cotunnite HfO2 (space group Pnma), Ag substituting for Hf, 1 in 8 | r2SCAN meta-GGA | theoretical largest energy gap near the Fermi level 3.456 eV | theoretical energy gap between occupied and unoccupied states 0.452 eV; vs measured: undoped HfO2 (monoclinic, P21/c): band gap = 5.8 eV
chalcopyrite CdGeP2, Pd-on-Ge substitution, 6.25% Pd | HSE06 hybrid DFT | theoretical largest energy gap near the Fermi level 0.647 eV | total magnetization of the cell 2 μB | largest local spin magnetic moment μ_spin 0.496 μB; vs measured: undoped CdGeP2 (chalcopyrite, I-42d): band gap = 1.8 eV (298 K)
monoclinic TiSi7C8 (space group Cm), neutral Si monovacancy (site 2 of 7), 32-atom cell | DD-RSH-CAM (remark: doubtful: the cell, or its vacuum, may be too small for this result) | theoretical largest energy gap near the Fermi level 2.103 eV | theoretical energy gap between occupied and unoccupied states 2.103 eV
trigonal Ca2MgO3 (space group P-3m1) | DD-r²SCANH | theoretical largest energy gap near the Fermi level 7.223 eV | theoretical energy gap between occupied and unoccupied states 7.223 eV
orthorhombic BeZn3S2Se2 (space group Cmm2), neutral Se monovacancy, 32-atom cell | r2SCAN meta-GGA | theoretical largest energy gap near the Fermi level 2.572 eV | theoretical energy gap between occupied and unoccupied states 2.572 eV
alpha′-AlH3, Ge-on-Al substitution (site 1 of 2), 1 in 18 | WC | theoretical largest energy gap near the Fermi level 1.774 eV | theoretical energy gap between occupied and unoccupied states 0.000 eV; vs measured: undoped AlH3 (R-3c): optical gap = 3.72 eV (powder, UV-vis diffuse reflectance absorption edge)
trigonal Ca3Mg2Cu2P4 (space group P-3m1) | DFT (PBEsol) | theoretical largest energy gap near the Fermi level 0.255 eV | theoretical energy gap between occupied and unoccupied states 0.255 eV
triclinic Sb12P2Se14Te7 (space group P1), close pair | r²SCAN+D3(BJ) | theoretical largest energy gap near the Fermi level 0.297 eV | theoretical energy gap between occupied and unoccupied states 0.297 eV